Simulation summary

## monoclinic Cs₂Rb₂Cu₂PAs (#6)
DFT-r2SCAN results
mass density: 4.337 g/cm3
average nearest-neighbor distance: 2.899 angstrom
lattice constant a: 6.205 angstrom
b-axis lattice constant: 6.212 angstrom
lattice constant c: 7.131 angstrom
lattice parameter β (conventional cell): 111.1 degrees

## trigonal Co₂Pt₇ (#162)
DFT-r2SCAN results
mass density: 18.75 g/cm3
average nearest-neighbor distance: 2.676 angstrom
lattice constant a: 4.755 angstrom
lattice constant c: 6.711 angstrom
average Co-site bond length (12 nearest neighbors): 2.709 angstrom

## LuNi₂ Laves phase (#227)
DFT-r2SCAN results
mass density: 11.31 g/cm3
average nearest-neighbor distance: 2.618 angstrom
lattice constant a: 7.003 angstrom
average Lu-site bond length (16 nearest neighbors): 2.936 angstrom
measured: a = 7.083 Å (C15 Cu2Mg type)

## hexagonal NbAuGa (#194)
DFT-r2SCAN results
mass density: 11.93 g/cm3
average nearest-neighbor distance: 2.683 angstrom
lattice constant a: 4.417 angstrom
lattice constant c: 5.925 angstrom
average Ga-site bond length (3 nearest neighbors): 2.550 angstrom

## rhombohedral Al₂PbZrO₆ (#146), ordered R3 structure with 23% unlike-atom pairs
DFT-r2SCAN results
mass density: 6.601 g/cm3
average nearest-neighbor distance: 1.992 angstrom
lattice constant a: 5.326 angstrom
lattice constant c: 27.55 angstrom

## tetragonal Ga₄Bi₂SeS (#119)
DFT-r2SCAN results
mass density: 7.312 g/cm3
average nearest-neighbor distance: 2.641 angstrom
lattice constant a: 5.734 angstrom
lattice constant c: 11.16 angstrom
average Ga-site bond length (6 nearest neighbors): 2.848 angstrom

## Fe3Au2 (P4/mmm)
DFT-PBEsol results
mass density: 13.54 g/cm3
average nearest-neighbor distance: 2.633 angstrom
lattice constant a: 2.762 angstrom
lattice constant c: 18.05 angstrom
average Au-site bond length (12 nearest neighbors): 2.736 angstrom

## orthorhombic InNbH₅ (#74)
DFT-PBEsol results
mass density: 5.324 g/cm3
average nearest-neighbor distance: 1.606 angstrom
lattice constant a: 5.674 angstrom
b-axis lattice constant: 5.800 angstrom
lattice constant c: 8.065 angstrom
avg. 1NN shell distance (H site): 1.422 angstrom

## cubic lead scandium tantalum oxide (#225)
DFT-HSE06 results
mass density: 9.100 g/cm3
average nearest-neighbor distance: 2.169 angstrom
lattice constant a: 8.130 angstrom
average Ta-site bond length (6 nearest neighbors): 1.979 angstrom
measured: a = 8.136 Å (powder X-ray diffraction)

## tetragonal VNi (#141)
DFT-r2SCAN results
mass density: 7.610 g/cm3
average nearest-neighbor distance: 2.553 angstrom
lattice constant a: 3.610 angstrom
lattice constant c: 7.342 angstrom
closest interatomic contact involving nickel: 2.553 angstrom

## triclinic C₃H₃N₇Se₃ (#2)
r2SCAN+D3(BJ) results
mass density: 2.811 g/cm3
average nearest-neighbor distance: 1.364 angstrom
lattice constant a: 4.922 angstrom
b-axis lattice constant: 7.454 angstrom
lattice constant c: 12.32 angstrom
avg. 1NN shell distance (Se site): 1.962 angstrom

## rhombohedral ZnGeP₂ (zinc germanium diphosphide) (#160)
DFT-r2SCAN results
mass density: 4.138 g/cm3
average nearest-neighbor distance: 2.310 angstrom
lattice constant a: 3.851 angstrom
lattice constant c: 18.75 angstrom
average P-site bond length (4 nearest neighbors): 2.359 angstrom
measured: ZnGeP2 (chalcopyrite, I-42d): density = 4.17 g/cm³

## orthorhombic KH₂OCl (#51)
DFT-PBEsol results
mass density: 1.701 g/cm3
average nearest-neighbor distance: 1.566 angstrom
lattice constant a: 7.886 angstrom
b-axis lattice constant: 4.362 angstrom
lattice constant c: 5.252 angstrom
average K-site bond length (2 nearest neighbors): 2.726 angstrom

## hexagonal Zr₃Ir₂RhGa₃ (#189)
DFT-r2SCAN results
mass density: 10.49 g/cm3
average nearest-neighbor distance: 2.665 angstrom
lattice constant a: 7.210 angstrom
lattice constant c: 3.412 angstrom
average Ga-site bond length (4 nearest neighbors): 2.623 angstrom

## monoclinic Ag₂MgSiSeTe₃ (#8)
DFT-PBEsol results
mass density: 5.247 g/cm3
average nearest-neighbor distance: 2.510 angstrom
lattice constant a: 8.668 angstrom
b-axis lattice constant: 8.757 angstrom
lattice constant c: 7.426 angstrom
lattice parameter β (conventional cell): 125.0 degrees

## tetragonal Ti₃Fe₄Sn (#123)
DFT-r2SCAN results
mass density: 7.648 g/cm3
average nearest-neighbor distance: 2.555 angstrom
lattice constant a: 2.984 angstrom
lattice constant c: 11.84 angstrom
average Sn-site bond length (14 nearest neighbors): 2.795 angstrom